A two-dimensional crystal of BiSbSeTe2 (No. 12) (1 ML) was studied in r2SCAN+D3(BJ), where its electron affinity equals 4.4 eV. Within PBE, a (010) surface slab of titanium monosilicide (TiSi) (with a thickness of about 7 Å) is found to have a density of states within about 0.2 eV of the Fermi level of 0.687 states/eV per atom. Cd substituting for Ga in chalcopyrite lithium gallium telluride (on 1 of 10 sublattice sites) was studied in r²SCAN, where its lattice constant a equals 6.378 Å, its lattice constant c equals 11.90 Å, its mean distance from the doped site to its 4 nearest neighbours equals 2.814 Å and its change in volume per atom equals 0.725 %. Within r²SCAN, tetragonal LaVO4 (I41/amd) is found to have a lattice constant a of 7.462 Å and a lattice constant c of 6.549 Å. Experiment gives it a = 7.457, c = 6.548 Å (powder). A neutral Al antisite on the P site in Al2PAs (No. 160) (biaxial ε∥ = +1% in (0001) ({111} in cubic indices), 64 atoms/cell) was studied in PBEsol, where its mean outward shift of the defect site's first shell of neighbours equals 0.145 Å and its largest shift of a host atom equals 0.198 Å. Within PBE+D2, a (11-20) slab of Al2AsSb (No. 156) (10.4 Å thick film) is found to have an electron affinity of 4.0 eV. A (110) slab of intermetallic FeCo4 (No. 139) (5.2 Å thick film) was studied in PBEsol, where its surface energy equals 2.9 J/m². molybdenum vanadium sulfide (MoVS4) (No. 187) was studied in LDA, where its density of states within about 0.4 eV of the Fermi level equals 0.401 states/eV per atom, its spin polarisation near the Fermi level equals -0.67 % and its largest spin moment on one atom equals 0.029 μB. As substituting for Se (next to 2 Pt and 1 V) in VPtSe2Te2 (No. 6) (on 1 of 8 sublattice sites) was studied in PBE, where its density of states within about 0.4 eV of the Fermi level equals 0.457 states/eV per atom, its spin polarisation near the Fermi level equals 44.45 %, its net spin moment of the cell equals 3.805 μB and its largest spin moment on one atom equals 1.206 μB. zinc telluride (ZnTe) was studied in PBEsol, where its volume equals 28 Å³ per atom. Measurements on it find a volume of 28.22 Å³/atom (diffraction). Within PBEsol, Hg substituting for Al (next to 3 As and 1 P) in GaAl2P2As (P3m1) (1 in 8) is found to have a lattice constant a of 3.903 Å, a lattice constant c of 9.741 Å, a mean distance from the doped site to its 4 nearest neighbours of 2.562 Å and a change in volume per atom of 1.328 %. Bi2SbGaTe6 (No. 8) was studied in rev-vdW-DF2 (remark: doubtful), where its density of states within about 0.2 eV of the Fermi level equals 0.156 states/eV per atom.